Calculated properties

1. orthorhombic V6Cr2Mo3In [Immm, #71], at p = 12 GPa: optB86b-vdW density of states within about 0.4 eV of the Fermi level 0.794 states/eV per atom
2. TaWMoS6 [Cm]: rev-vdW-DF2 volume 18 Å³ per atom
3. cubic RbBaP [F-43m, #216]: r2SCAN meta-GGA volume 39 Å³ per atom
4. Sn7Ge5Pb2 [Cm]: AM05 (remark: doubtful: it includes the strain energy of another functional's geometry) energy of formation 0.1 eV per atom
5. Rb3CrO4 [I-42m]: DFT (PBEsol) density 3.785 g/cm³, mean distance to the nearest neighbour 2.119 Å, lattice constant a 6.725 Å, lattice constant c 7.225 Å, mean distance from the Rb site to its 4 nearest neighbours 2.804 Å
6. InB3P4 [P3m1]: GFN1-xTB (tight binding) elastic constant C11 217.1 GPa, elastic constant C12 73.91 GPa, elastic constant C13 5.77 GPa, elastic constant C33 38.54 GPa, elastic constant C44 -2.55 GPa
7. orthorhombic Fe2CoB2 [Immm, #71], at p = 10 GPa: DFT (PBEsol) lattice constant a 2.992 Å, lattice constant b 4.283 Å, lattice constant c 6.296 Å, density 7.912 g/cm³, mean distance to the nearest neighbour 1.940 Å, shortest distance from Fe to its first shell of neighbours 2.130 Å
8. Ca2ZrTiO6 [P4/mmm]: HSE06 hybrid DFT (remark: doubtful: it includes the strain energy of another functional's geometry) energy of formation -3.3 eV per atom
9. cubic Fe13Ge3 [Pm-3m, #221], [110] axis strained uniaxially by -0.75%: CHGNet 0.3.0 (machine-learned potential) energy relative to the unstrained cell -0.529 meV/atom, uniaxial stress, positive in tension 0.882 GPa
10. orthorhombic FeRhPt4 [Amm2, #38]: DFT (PBEsol) volume 14 Å³ per atom
11. HgBe4S3Se2 [Imm2]: PET-MAD-S 1.6 (machine-learned potential) (remark: without LO-TO splitting) top optical phonon 617 cm⁻¹
12. hexagonal BaAl2O4 [P6322, #182], [0001] axis strained uniaxially by -1.2%: MS2 (remark: doubtful) hole mass (harmonic mean over directions) 2.901 m_e
13. monoclinic Fe3Rh2PtNi2 [Cm, #8]: PET-OMat-S (machine-learned potential) lowest optical phonon at the zone centre (negative if imaginary) 71.30 cm⁻¹
14. tetragonal V3Ta5 [P4/mmm, #123]: DFT (PBEsol) refractive index at 193 nm 1.290, extinction coefficient at 193 nm 2.844
15. cubic HfPd3 [Pm-3m, #221]: LAK energy of formation -0.7 eV per atom [experiment: HfPd3 (P63/mmc): formation enthalpy = -354 kJ/mol]
16. Ba2Ag2ZnO2S2 [I4/mmm]: HSE06 hybrid DFT theoretical smallest direct gap 1.901 eV
17. tetragonal Ag2CoNiAl4 [P4mm, #99]: PET-OMat-S (machine-learned potential) shear modulus (Hill average) 31.71 GPa, Young's modulus (Hill average) 86.98 GPa, elastic constant C11 164.4 GPa, elastic constant C12 88.43 GPa, elastic constant C13 99.37 GPa, elastic constant C33 123.2 GPa
18. tetragonal SrLaCu2Ge12 [I4/mmm, #139], -1% isotropic strain within the (100) plane: r2SCAN meta-GGA lattice constant c 13.18 Å, density 6.218 g/cm³, mean distance to the nearest neighbour 2.587 Å, shortest distance from Cu to its first shell of neighbours 2.622 Å, longest distance from Cu to its first shell of neighbours 2.916 Å, strain normal to the (100) plane 1.492 %
19. monoclinic Ag2BiPO6 [C2/m, #12], in the Ag2VPO6 lattice: HSE06 hybrid DFT theoretical band gap 1.7 eV
20. tetragonal LaPtPb2Si [I4mm, #107]: WC density of states within about 0.2 eV of the Fermi level 0.322 states/eV per atom
21. rhombohedral Sr4N2FCl [R-3m, #166]: DFT (PBEsol) mean electron mass 0.34 electron masses
22. BaTiS4 [C2/c]: TASK theoretical smallest direct gap 2.078 eV
23. cubic Ru6CoCu [Pm-3, #200]: r2SCAN meta-GGA energy of formation 0.4 eV per atom
24. CBrN [Imm2]: HSE03 theoretical band gap 6.1 eV
25. Zr2C [Pnma]: r2SCAN meta-GGA density of states within about 0.4 eV of the Fermi level 0.634 states/eV per atom
26. trigonal Ta2Sn3S6Se4 [P3m1, #156], at p = 0.5 GPa: r2SCAN+rVV10 volume 22 Å³ per atom
27. orthorhombic DyRu2BP [Cmcm, #63], -1.5% isotropic strain within the (001) plane: DFT (PBEsol) volume 14 Å³ per atom
28. tetragonal Mo2VSi2 [P4/mbm, #127], +2.4% isotropic strain within the (001) plane: DFT-LDA density of states within about 0.2 eV of the Fermi level 0.879 states/eV per atom
29. triclinic IBr3 [P-1, #2], at p = 4 GPa: MACE-MPA-0+D3(BJ) (machine-learned potential) volume 29 Å³ per atom
30. Pb2Si3O8 [C2/m]: r2SCAN meta-GGA (remark: doubtful: it relaxed to a cell whose proportions differ from the given one's by over 8%) mean electron mass 1.00 electron masses
31. tetragonal U3Si, +3.6% isotropic strain within the (100) plane: GAM density of states within about 0.2 eV of the Fermi level 2.755 states/eV per atom
32. tetragonal Zr2MnIn [P4/mmm, #123], at p = 7.5 GPa: DFT (PBEsol) net moment 0.7 μB per atom